Calculated properties

LaAgSb2 in P4/nmm by DFT-PBE → lattice constant a 4.435 Å, length of lattice vector c 10.945 Å; vs lab value: a = 4.39, c = 10.84 Å (tetragonal high-temperature phase)
orthorhombic Bi3CsSe5 in No. 62 by optB88-vdW → lattice constant a 22.640 Å, b-axis lattice constant 4.193 Å, length of lattice vector c 12.540 Å; vs lab value: a = 22.74, b = 4.171, c = 12.472 Å (293 K, diffraction, on the paper's own axes)
Heusler Mn2VAl in Fm-3m by DFT-r2SCAN → lattice constant a 6.058 Å; vs lab value: a = 5.909 Å (L2_1 Heusler, polycrystal, 298 K, as-cast, partial atomic disorder, X-ray diffraction)
orthorhombic ZnSiN2 in Pna21 by MS2 → lattice constant a 5.223 Å, b-axis lattice constant 6.241 Å, length of lattice vector c 5.019 Å; vs lab value: a = 5.246, b = 6.28, c = 5.022 Å (powder XRD, on the paper's own axes)
tetragonal trizinc diphosphide by DFT-HSE06 → lattice constant a 8.097 Å, length of lattice vector c 11.409 Å; vs lab value: a = 8.089, c = 11.407 Å (D5_9)
rhombohedral NaLuS2 (sodium lutetium sulfide) in No. 166 by DFT-r2SCAN → lattice constant a 3.886 Å, length of lattice vector c 19.825 Å; vs lab value: a = 3.887, c = 19.706 Å (diffraction)
triclinic V4O7 (tetravanadium heptoxide) in No. 2 by DFT-PBE → lattice constant a 5.550 Å, b-axis lattice constant 6.808 Å, length of lattice vector c 7.051 Å, unit-cell parameter α 64.29 deg, angle between the a and b axes 75.02 deg; vs lab value: a = 5.504 Å (four-circle X-ray diffraction, on the paper's own axes)
orthorhombic Ag4V2O7 (silver pyrovanadate) in No. 61 by r2SCAN0 → lattice constant a 10.759 Å, b-axis lattice constant 14.125 Å, length of lattice vector c 18.773 Å